Compound  Space group  System  Theory  Remark  Volume [Å³/atom]  experimental value
sphalerite-type cadmium(II) selenide  -  ε_biax = -1.5% in the (111) plane  PET-OMat-S (machine-learned potential)  -  29.4  unstrained CdSe (P63mc): volume = 28.05 Å³/atom (diffraction)
ordered Ga0.75Al0.25P  No. 160  ε_biax = +2.4% in the (0001) plane  SevenNet-0 (machine-learned potential)  -  21.5  -
Gd2Ir2RhAl9  No. 63  -  PBE+U  -  17.0  -
zirconium(IV) silicate  No. 65  -  PET-OMat-S (machine-learned potential)  -  10.5  ZrSiO4 (I41/amd): volume = 10.97 Å³/atom (diffraction)
β′-AgZn  No. 221  -  PET-MAD-S 1.6 (machine-learned potential)  -  15.6  volume = 15.72 Å³/atom (diffraction)
CuZn3Sn2  Pmm2  +1.5% biaxial strain in the (100) plane  SevenNet-0 (machine-learned potential)  -  19.6  -
alpha-NaS  P-62m  -2% uniaxial strain along [1-100]  GGA-PBE  -  22.6  unstrained NaS (R-3m): volume = 26.23 Å³/atom (diffraction)
L10 NiFe  P4/mmm  +2% biaxial strain in the (001) plane  EAM (force field)  -  10.4  unstrained NiFe (P4/mmm): volume = 11.49 Å³/atom (diffraction)
Cu6GaBi  No. 187  ε_biax = +0.5% in the (0001) plane  PET-OMat-S (machine-learned potential)  -  14.5  -
Ni2Cu3  I4/mmm  +1% uniaxial strain along [110]  GGA-PBEsol  -  10.9  -
Rb2PNO6  No. 6  -  GGA-PBEsol  -  19.3  -
hexagonal chromium disilicide  -  -  GGA-PBE  -  12.0  volume = 12.02 Å³/atom (diffraction)
Sr2CoReO6  No. 87  -  GGA-PBE  not the ground state  12.5  volume = 12.30 Å³/atom (diffraction)
TaNbAsP  No. 25  ε_biax = +0.75% in the (001) plane  r²SCAN  -  16.8  -
L12 LaTl3  -  -  r²SCAN  -  28.6  -
CuAu-ordered GaAlAs2  P-4m2  -  optB88-vdW  -  23.8  -